Calculations on Ni9InSb2 in P-3m1 with HSE06 yield a volume of 12.5 Å³ per atom. With vdW-DF2, we obtain for ZnSb2Te in R3m a volume of 37.0 Å³ per atom. Calculations on L10 AuCu in P4/mmm with AM05 yield a volume of 14.2 Å³ per atom. Experimentally, it has a volume of 14.39 Å³/atom (diffraction). With r2SCAN+D3(BJ), we obtain for ZnInF6 in R-3 a volume of 12.9 Å³ per atom. With PBEsol, we obtain for GaGe in Cm a volume of 20.8 Å³ per atom. Calculations on LuCuS2 in P3m1 with SevenNet-0+D3(BJ) (machine-learned potential) yield a volume of 18.9 Å³ per atom. In the lab, LuCuS2 (Pnma) shows a volume of 20.06 Å³/atom (diffraction). With PBEsol, we obtain for Pd5SbGe in P4/mmm a volume of 15.9 Å³ per atom. With r2SCAN, we obtain for BaMgAg2 in R-3m a volume of 28.6 Å³ per atom. Calculations on Mg2Ga in P-62m with vdW-DF2 yield a volume of 21.3 Å³ per atom. Experimentally, Mg2Ga (P-62c) has a volume of 20.15 Å³/atom (diffraction). Calculations on AuGaSTe in Cc with OFR2 yield a volume of 25.1 Å³ per atom. Calculations on PbZnTe2 in P-4m2 with WC yield a volume of 36.8 Å³ per atom. Calculations on In3Ga2AsSb4 in Imm2 with r2SCAN yield a volume of 31.3 Å³ per atom. With PBEsol, we obtain for Y2CoPtC in P4/mmm a volume of 17.1 Å³ per atom. With OFR2, we obtain for ZrAl3-type Pd3In ((100) in-plane biaxial strain of -1%) a volume of 15.6 Å³ per atom. With r2SCAN, we obtain for Ti2Zn in P63/mmc (remark: doubtful: a missing or small moment may come from starting with too little spin, or none) a volume of 16.0 Å³ per atom. With SevenNet-0+D3(BJ) (machine-learned potential), we obtain for CsAg2I3 in Immm a volume of 36.9 Å³ per atom. Measurements on CsAg2I3 (Pnma) find a volume of 39.52 Å³/atom (diffraction). With PBEsol, we obtain for GaBP2 in R3m (+1% biaxial strain in the (0001) plane) a volume of 15.9 Å³ per atom. Calculations on MgPb5ZnTe7 in R3m with r2SCAN+rVV10 yield a volume of 40.2 Å³ per atom. With SCAN+rVV10, we obtain for ZrW2S5Se in Cm a volume of 20.3 Å³ per atom. Calculations on Sc5AlN6 in P2/m with PET-OMAD-S (machine-learned potential) yield a volume of 10.7 Å³ per atom. With MACE-MPA-0 (machine-learned potential), we obtain for CoB in Pnma (+3% biaxial strain in the (010) plane) a volume of 8.0 Å³ per atom. In experiments on unstrained CoB (Pnma), the volume is 7.86 Å³/atom (diffraction). With r2SCAN+D3(BJ), we obtain for Nb3Te2 in I4/mmm ((001) in-plane biaxial strain of +2%) a volume of 22.9 Å³ per atom. With PET-OMat-S (machine-learned potential), we obtain for Y3AgAl3Si2 in P-62m a volume of 20.0 Å³ per atom. With PET-MAD-S 1.6 (machine-learned potential), we obtain for Cs2HfF6 in Fm-3m a volume of 21.3 Å³ per atom. In the lab, Cs2HfF6 (P-3m1) shows a volume of 19.65 Å³/atom (diffraction). With HSE06, we obtain for TaSi3CGe3 in Pmm2 a volume of 18.9 Å³ per atom. With r2SCAN, we obtain for Sc6InAgZn4 in I4/mmm a volume of 19.4 Å³ per atom. Calculations on Y2RuNiZn in Imm2 with PET-OMat-S (machine-learned potential) yield a volume of 19.3 Å³ per atom. Calculations on MgAl2Se4 in I-42m with r2SCAN yield a volume of 25.3 Å³ per atom. Calculations on TiW in Cmmm with SCAN yield a volume of 15.6 Å³ per atom. Calculations on Hf3Si5 in P-62m with r2SCAN yield a volume of 16.2 Å³ per atom. With r2SCAN+SOC, we obtain for Y2Se3 (yttrium(III) selenide) in C2/c a volume of 28.9 Å³ per atom. Calculations on In4PAs3 in P-4m2 with GFN1-xTB (tight binding) yield a volume of 27.7 Å³ per atom.